First-principles data

rhombohedral ScFBrI [R3m] by rVV10 (remark: without LO-TO splitting) → top optical phonon 308 cm⁻¹
monoclinic MgHfO3 [C2/m] by PBEsol (remark: without LO-TO splitting) → top optical phonon 718 cm⁻¹
BaO [P63mc] by r²SCAN+rVV10 (remark: without LO-TO splitting) → top optical phonon 375 cm⁻¹ [experiment: BaO (Fm-3m): highest zone-centre phonon 146 cm⁻¹ (infrared TO mode)]
orthorhombic Ga3AlSbAs3 [Pmm2] by PBEsol (remark: without LO-TO splitting) → top optical phonon 361 cm⁻¹
Cu2InBS4 [I-4] by r2SCAN (remark: without LO-TO splitting) → top optical phonon 583 cm⁻¹
orthorhombic Sr4NiPtCu2P4 [Imm2], ε_biax = -1% in the (001) plane by MACE-MPA-0 (machine-learned potential) (remark: without LO-TO splitting) → top optical phonon 290 cm⁻¹
SrMgC2O6 [R-3], -2% biaxial strain in the (0001) plane by r2SCAN (remark: without LO-TO splitting) → top optical phonon 1466 cm⁻¹
Zr6PtCu [Pm-3] by MACE-MPA-0 (machine-learned potential) (remark: without LO-TO splitting) → top optical phonon 181 cm⁻¹
monoclinic ScPS2Se2 [C2] by PBEsol (remark: without LO-TO splitting) → top optical phonon 553 cm⁻¹
GaGeTe [C2/m], +2.25% uniaxial strain along [100] by LDA (remark: doubtful: differences from other cells or methods may come from unequal k-meshes, smearings or other settings; without LO-TO splitting) → top optical phonon 294 cm⁻¹ [experiment: unstrained GaGeTe (alpha, trigonal layered, R-3m): highest zone-centre phonon 296 cm⁻¹ (300 K, Raman scattering)]
trigonal MgHgZn2Te4 [P3m1] by r2SCAN (remark: without LO-TO splitting) → top optical phonon 273 cm⁻¹
tetragonal PtAu4 [I4/m], ε_biax = -0.75% in the (100) plane by r2SCAN (remark: without LO-TO splitting) → top optical phonon 137 cm⁻¹
hexagonal WMo3Se8 [P-6m2], [11-20] axis strained uniaxially by +1.5% by rVV10 (remark: without LO-TO splitting) → top optical phonon 329 cm⁻¹
Ruddlesden-Popper Ba2SnO4 [I4/mmm] by CHGNet 0.3.0 (machine-learned potential) (remark: without LO-TO splitting) → top optical phonon 512 cm⁻¹
hexagonal SrAuSi [P-6m2] by LDA (remark: without LO-TO splitting) → top optical phonon 303 cm⁻¹
tetragonal Rh5Cu [P4/mmm] by r2SCAN (remark: without LO-TO splitting) → top optical phonon 250 cm⁻¹